L1₂-ordered Pt₃Ag, +0.8% strain applied along the [001] axis by PET-OMat-S (machine-learned potential) → volume 16 Å³ per atom [experiment: unstrained Pt3Ag (Pm-3m): volume 14.83 Å³/atom (diffraction)]
ordered In₀.₇₅Ga₀.₂₅Sb₀.₅As₀.₅ in P3m1, no. 156 by PBEsol → bulk modulus 49 GPa